Simulation summary

α-sodium metathioantimonite by r2SCAN meta-GGA => formation energy -0.81 eV/atom
HoIr (space group #221) by DFT (PBE) => formation energy -0.84 eV/atom; vs expt.: formation enthalpy = -161 kJ/mol (298 K, high temperature calorimetry)
tungsten(VI) oxytetrafluoride (WOF₄) (space group #2) by PBE0 (remark: it relaxed far from the starting structure) => formation energy -2.64 eV/atom; vs expt.: WOF4 (C2/m): formation enthalpy = -1394.4 kJ/mol (298.15 K)
1T-vanadium(IV) selenide by r2SCAN meta-GGA => formation energy -0.84 eV/atom
half-Heusler TiNiSn (space group F-43m) by HSE06 hybrid DFT => formation energy -0.58 eV/atom
TlTaS₃ (space group #62) by vdW-DF3-opt2 => formation energy -0.87 eV/atom
skutterudite iridium triarsenide by LAK => formation energy -0.46 eV/atom
M'-yttrium orthotantalate (space group #13) by vdW-DF3-opt2 => formation energy -3.50 eV/atom; vs expt.: formation enthalpy = -2067 kJ/mol (M' monoclinic, powder, 298 K, oxide melt solution calorimetry with literature oxide enthalpies)